Simulation summary

Within DFT (r2SCAN), CaAuSn (space group Imm2) (axes a < b < c) is found to have a lattice parameter a of 4.752 angstrom, a cell parameter along the b axis of 7.349 angstrom and a unit cell dimension c of 8.249 angstrom.

Within r2SCAN+rVV10, a 180° ferroelectric domain wall lying in the (10-10) plane of wurtzite Ga0.917Y0.083N (the zigzag inversion boundary IDB*, one random arrangement of 216 sites) is found to have a cell length a (monodomain) of 3.229 angstrom and a c_single-domain of 5.221 angstrom.

Within DFT (r2SCAN), L12 TiPt3 (space group Pm-3m, No. 221) is found to have a lattice parameter a of 3.921 angstrom. In the lab, TiPt3 (Pm-3m) shows a = 3.898 Å (L1_2, 298 K).

Within DFT (PBEsol), Ruddlesden-Popper Ba3Hf2O7 (stress-free, space group I4/mmm, the ideal Ruddlesden-Popper cell's axes a ≤ b) is found to have a lattice parameter a of 4.156 angstrom, a unit-cell edge length b of 4.156 angstrom, a cell length c of 21.627 angstrom and a volume per f.u. of 186.81 Å3.

Ba (space group Cmcm) (axes a < c < b) was studied in DFT (r2SCAN) (remark: the structure isn't fully relaxed; the lattice has imaginary phonons at 295 K in one or more functionals), where its lattice parameter a equals 4.427 angstrom, its cell parameter along the b axis equals 8.010 angstrom and its unit cell dimension c equals 7.466 angstrom.

Within DFT (r2SCAN), layered hexagonal phase of AlN containing magnesium at 25% and tantalum at 12.5% of the cation sites, constrained to stay flat (clamped to the wurtzite phase's (0001) plane at +3% biaxial strain, one quasi-random Al30Mg12Ta6N48 cell) (remark: not checked against measurements) is found to have a lattice parameter a of 3.318 angstrom and a c-axis length of 4.339 angstrom.

LaAuCd (space group P-62m, No. 189) was studied in DFT (r2SCAN), where its lattice parameter a equals 7.956 angstrom and its unit cell dimension c equals 4.141 angstrom. In the lab, it shows a = 7.862, c = 4.159 Å (diffraction).

Within RPBE, AuCu3-type LuPd3 is found to have a lattice parameter a of 4.131 angstrom. Experiment gives it a = 4.029 Å (diffraction).

wurtzite-type AlN with calcium substituted on 16.7% and silicon on 16.7% of the cation sites ((0001) film at +3% biaxial strain, one quasi-random Al32Ca8Si8N48 cell) was studied in DFT-LDA (remark: not checked against measurements), where its lattice parameter a equals 3.257 angstrom and its c-axis length equals 4.918 angstrom.

germanium-doped Hf0.5Zr0.5O2 in the polar Pca2_1 phase, Ge on 6.25% of cation sites ((001) film at -3% biaxial strain, one quasi-random Hf15Zr15Ge2O64 cell) was studied in DFT (r2SCAN) (remark: not checked against measurements), where its lattice parameter a equals 5.143 angstrom, its cell parameter b equals 4.878 angstrom and its c-axis length equals 5.174 angstrom.

zinc blende GaN with Mg on 4.17% of the cation sites and Zr on 4.17% of the cation sites (stress-free, one quasi-random Ga44Mg2Zr2N48 cell) was studied in DFT (r2SCAN) (remark: not checked against measurements), where its lattice parameter a equals 4.528 angstrom.

Within DFT (PBEsol), zinc blende AlN with Mg on 33.3% of the cation sites and Ta on 16.7% of the cation sites (stress-free, one quasi-random Al24Mg16Ta8N48 cell) (remark: not checked against measurements) is found to have a lattice parameter a of 4.561 angstrom.

Within r2SCAN+rVV10, wurtzite Al0.75Sc0.25N with La on 8.33% of the cation sites ((0001) film at +3% biaxial strain, one quasi-random Al32Sc12La4N48 cell) (remark: not checked against measurements) is found to have a lattice parameter a of 3.391 angstrom and a c-axis length of 4.925 angstrom.

ZB GaN containing 8.33% magnesium and 8.33% silicon (cation basis) (stress-free, one quasi-random Ga40Mg4Si4N48 cell) was studied in DFT (r2SCAN) (remark: not checked against measurements), where its lattice parameter a equals 4.485 angstrom.

Within DFT (r2SCAN), NaSn2As2 (space group R-3m, No. 166) (remark: without dispersion, so weakly bound layers or chains may lie too far apart) is found to have a lattice parameter a (hexagonal setting) of 4.029 angstrom and a hexagonal lattice constant c of 27.711 angstrom.

layered hexagonal (held flat) ZnO with Mg on 16.7% of the cation sites (clamped to the wurtzite phase's (0001) plane at -1% biaxial strain, one quasi-random Zn40Mg8O48 cell) was studied in DFT (PBEsol) (remark: not checked against measurements), where its lattice parameter a equals 3.204 angstrom and its c-axis length equals 4.970 angstrom.